According to GGA-PBEsol, NiMn [P-6m2, No. 187] (remark: not the ground state; doubtful) has a mean atomic volume of 10.3 Å3/atom. Experiment gives NiMn (P4/mmm) a volume of 11.89 Å³/atom (diffraction).
At the rev-vdW-DF2 level, 1T-stannic selenide shows a mean atomic volume of 26.3 Å3/atom. When it is measured, the volume is 25.73 Å³/atom (diffraction).
According to GGA-PBEsol, Ga3YN4 [P-43m, No. 215] has a mean atomic volume of 12.9 Å3/atom.
At the Tersoff (force field) level, R8 germanium (remark: doubtful: it relaxed to a cell whose proportions differ from the given one's by over 8%) shows a mean atomic volume of 20.7 Å3/atom. In the lab, Ge (Fd-3m) shows a volume of 22.63 Å³/atom (diffraction).
At the EAM (force field) level, Co2Ag [P-3m1, No. 164] shows a mean atomic volume of 13.4 Å3/atom.
According to CHGNet 0.3.0 (machine-learned potential), BaCd2P2 [P-3m1, No. 164] (-0.8% biaxial strain in the (0001) plane) has a mean atomic volume of 26.2 Å3/atom.
At the DFT-LDA level, zinc-blende gallium monophosphide [F-43m, No. 216] shows a mean atomic volume of 19.6 Å3/atom. In the lab, it shows a volume of 20.24 Å³/atom (diffraction).
At the PET-OMat-S (machine-learned potential) level, SrBaZr2O6 [Fm-3m, No. 225] shows a mean atomic volume of 14.9 Å3/atom.